Calculated properties

Formula & Space group & Theory & Atomic volume [Å^3/atom] & experiment \\
\hline
Bi1 C2 Y4 & Cmcm, #63 & r2SCAN & 22.1 & - \\
Ho1 O3 V1 & P2$_{1}$/c, #14 & r2SCAN+U & 11.1 & Ho1 O3 V1 (Pnma): volume 11.35 Å³/atom (diffraction) \\
Ge1 Na2 Pa1 Te4 & P2/m, #10 & r2SCAN+rVV10 & 30.9 & - \\
Ca5Ge2As & I4/mcm & r2SCAN & 26.6 & - \\
Rb3 S7 U2 & C2/m, #12 & r2SCAN+rVV10 & 28.4 & - \\
Br1 N1 Np1 & P4/nmm, #129 & r2SCAN+rVV10 & 20.0 & - \\
rhombohedral Sb & R-3m & revTPSS & 30.3 & volume 30.20 Å³/atom (diffraction) \\
I10 Ir1 La6 & P$\bar{1}$, #2 & r2SCAN+rVV10 & 41.6 & - \\
Cl3 Zr1 & P6$_{3}$/mcm, #193 & RPBE & 39.6 & Cl3 Zr1 (C2/m): volume 40.84 Å³/atom (diffraction) \\
Cs1 S2 U1 & P6$_{3}$/mmc, #194 & r2SCAN+rVV10 & 29.9 & - \\
As1 Au1 Ba4 I2 & P2/m, #10 & r2SCAN+rVV10 & 41.1 & - \\
Cr4 Fe5 & I4/mmm, #139 & r2SCAN & 12.0 & - \\